Computed values

## wurtzite BN
DFT (LDA) results
K0: 394 GPa
expt.: bulk modulus = 400 GPa (wurtzite, 300 K)

## AlB2-type TiB2
DFT (r2SCAN) results
K0: 262 GPa
expt.: bulk modulus = 246 GPa (ceramic, average over several tests, plate impact tests)

## CdHgSeTe in I-4m2
MACE-MPA-0 (machine-learned potential) results
K0: 36 GPa

## Zn2SeTe in P3m1
PBE+D3 results
K0: 50 GPa

## matlockite-type BaFCl in P4/nmm
SevenNet-l3i5 (machine-learned potential) results
K0: 38 GPa
expt.: bulk modulus = 62 GPa

## GeCl2 in P-3m1
rVV10 results
K0: 22 GPa

## Cd2STe in P3m1
DFT-PBEsol results
K0: 48 GPa

## CsCl-type LaHg in Pm-3m
MACE-MPA-0 (machine-learned potential) results
K0: 48 GPa

## Fe3CoB4 in Pm
PET-OMat-S (machine-learned potential) results
K0: 263 GPa

## LiAgCl2 in P4/mmm
MACE-MPA-0+D3(BJ) (machine-learned potential) results
K0: 40 GPa

## rock salt HfN
SevenNet-l3i5 (machine-learned potential) results
K0: 260 GPa
expt.: bulk modulus = 306 GPa (rock salt)

## L12 Pt3Ga in Pm-3m, fixed Pt3Al cell
DFT-PBEsol results
K0: 268 GPa

## Fe5Co4Pt2Ni3 in P4mm
SevenNet-l3i5 (machine-learned potential) results
remark: doubtful: it relaxed to a cell whose proportions differ from the given one's by over 8%
K0: 160 GPa

## wurtzite ZnSe in P6_3mc
Stillinger-Weber (force field) results
K0: 63 GPa
expt.: ZnSe (zincblende, F-43m): bulk modulus = 60 GPa

## YAg2 in P6/mmm
DFT-PBEsol results
K0: 77 GPa

## rock salt LaTe
DFT-PBE results
K0: 55 GPa
expt.: bulk modulus = 60.6 GPa

## GaAlP2 in R3m, fixed GaAlAs2 cell
PET-OMat-S (machine-learned potential) results
K0: 42 GPa

## TiSiO4 in Cmmm
MACE-MPA-0 (machine-learned potential) results
K0: 248 GPa

## LuTaO4 in P2_1
MACE-MPA-0 (machine-learned potential) results
K0: 191 GPa

## Al4PAs3 in P-43m
PET-OMat-S (machine-learned potential) results
K0: 71 GPa

## Hf3TiN4 in Pm-3m
DFT-PBE results
K0: 271 GPa

## CoF2 in P42/mnm
DFT-PBE results
K0: 104 GPa
expt.: bulk modulus = 108.7 GPa

## Al6NP5 in C222
GFN1-xTB (tight binding) results
K0: 72 GPa

## wurtzite AlN in P6_3mc
DFT (r2SCAN) results
K0: 212 GPa
expt.: bulk modulus = 207.9 GPa (wurtzite)